Simulation summary

Q: What does GW (G0W0 from r²SCAN) give for Al2MoO6 (No. 136)?
A: The calculated smallest valence-to-conduction band gap at the same k-point is 2.396 eV.

Q: What does rVV10 give for ordered WSe0.5Te1.5 (No. 26)?
A: The K0 is 42 GPa.

Task: estimate the r2SCAN result for Mo replacing Hf (Mo_Hf) (next to 3 C and 3 N) in Hf2ZrC2N (No. 156) (1 in 8).
Answer: substitution energy E_sub 3.11 eV

Task: estimate the r²SCAN+rVV10 result for Bi substituting for Si in CuSiO3 (Pmma) (1 in 6) (remark: not the ground state; doubtful: two programs disagree under rVV10).
Answer: calculated widest band gap in the vicinity of the Fermi level 1.580 eV
In the lab, undoped CuSiO3 (dehydrated dioptase, R-3) shows a band gap of 3.52 eV (powder, 300 K, UV-VIS reflectance).

Q: What does LDA give for a thin film exposing the (100) face of KMnF3 (potassium manganese trifluoride) (about 9 Å thick, with H for the outermost F)?
A: The calculated band gap is 0.99 eV.

Task: estimate the r2SCAN result for Sc6In2O (No. 225).
Answer: calculated band gap 0.00 eV

Q: What does HSE06 give for a neutral Al antisite on the Pd site (Al_Pd) in Ca2Pt3PdAl4 (No. 115) (40-atom cell)?
A: The DOS within ~0.4 eV of EF is 0.392 states/eV per atom.

Task: estimate the GAM result for the (11-20) PtAu2 surface (No. 164) (5.7 Å film).
Answer: DOS within ~0.2 eV of EF 0.541 states/eV per atom

Q: What does CAM-B3LYP give for Cd replacing Ga (Cd_Ga) in AgGaP2Se6 (No. 163) (1 in 4) (remark: doubtful)?
A: The calculated widest band gap in the vicinity of the Fermi level is 2.925 eV and the calculated HOMO-LUMO gap is 2.925 eV.
In the lab, undoped AgGaP2Se6 (α, orthorhombic, Pbca) shows a band gap of 2.6 eV.

Q: What does PBEsol give for Ca3TaN3 (Cmcm)?
A: The calculated smallest valence-to-conduction band gap at the same k-point is 0.832 eV.

Task: estimate the PET-OMat-S (machine-learned potential) result for a neutral Y antisite on the La site (Y_La) in La3Y3ScSe8 (No. 166) (30-atom cell, from the pure elements).
Answer: defect formation enthalpy ΔHf 0.43 eV

Q: What does PBEsol give for a neutral Au vacancy (5-fold site) in La3Au8In3 (P-1) (28-atom cell)?
A: The mean outward relaxation of the nearest neighbours around the defect is -0.393 Å and the largest host-atom relaxation distance is 1.394 Å.

Task: estimate the r²SCAN+D3(BJ) result for P replacing S (P_S) in Cd3SSe2 (No. 9) (1 in 6) (remark: doubtful: the moment doesn't fit the electron count, so bands are partly filled on this k-mesh).
Answer: total magnetic moment per cell 0.739 μB and highest spin magnetic moment among all atomic sites 0.216 μB

Q: What does HSE03 give for the (1 1 0) PtNi4Cu4 surface (No. 139) (10.7 Å film)?
A: The DOS within ~0.2 eV of EF is 0.556 states/eV per atom.

Task: estimate the TM result for Ba2LaRuO6 (P-1) (remark: not the ground state).
Answer: calculated widest band gap in the vicinity of the Fermi level 0.455 eV and calculated HOMO-LUMO gap 0.455 eV

Task: estimate the PBEsol result for a (1 0 1)-oriented surface of Mn2B (dimanganese boride) (No. 140) (6.3 Å film) (remark: doubtful).
Answer: vacuum work function 4.66 eV